Calculations on L11 NiCu (R-3m) (-2.4% biaxial strain in the (0001) plane) with DFT (PBEsol) yield a volume of 10 Å3/atom.
With DFT (PBE), we obtain for MoNiSr₂O₆ (Fm-3m, #225) (at 4.5 gigapascals) (remark: doubtful) an electron band mass of 0.59 m₀.
With DFT (PBEsol), we obtain for Ge₂In₂STe₄ (Cm, #8) (at 2 gigapascals) a near-Fermi-level density of states (DOS, window half-width ≈ 0.2 eV) of 0.334 states/eV per atom.
Calculations on GaB₅N₃P₃ (Amm2, #38) with r2SCAN+rVV10 yield a direction-averaged hole mass mh (harmonic mean) of 0.229 m₀.
Calculations on ScB₂AlN₄ (P-42m, #111) with DFT (PBE) yield a bulk modulus of 224 GPa.
Calculations on Ga₂Ca (P6₃/mmc, #194) with optB88-vdW yield a near-Fermi-level density of states (DOS, window half-width ≈ 0.4 eV) of 0.160 states/eV per atom and a maximum zone-centre vibrational frequency of the computational cell of 250.7 cm⁻¹.
With r2SCAN meta-GGA, we obtain for rock-salt TiC (Fm-3m) (remark: doubtful; without LO-TO splitting) a highest optical phonon frequency at Γ of 510 cm⁻¹.
With LAK, we obtain for SnPdRhRe (F-43m, #216) (at 15 gigapascals) a near-Fermi-level density of states (DOS, window half-width ≈ 0.2 eV) of 0.986 states/eV per atom and a mean Fermi speed of 2.792 10⁵ m/s.
Experiment gives HgI (I4/mmm) a volume of 34.92 Å³/atom (150 K, diffraction). With r2SCAN+D3(BJ), we obtain for moschelite (HgI) (I4/mmm) a volume of 36 Å3/atom.
Calculations on In3Al2P2As3 (R3m) (on the lattice of In3Ga2P2As3) with DFT (PBEsol) yield an electron band mass of 0.06 m₀.
With DFT-LDA, we obtain for CsSnI2Br (P4/mmm) (+0.8% biaxial strain in the (001) plane) a strain along the (001) plane normal of -0.198 %.
With GLLB-SC, we obtain for SnSrS₃ (R3m, #160) a calculated smallest valence-to-conduction band gap at the same k-point of 1.045 eV.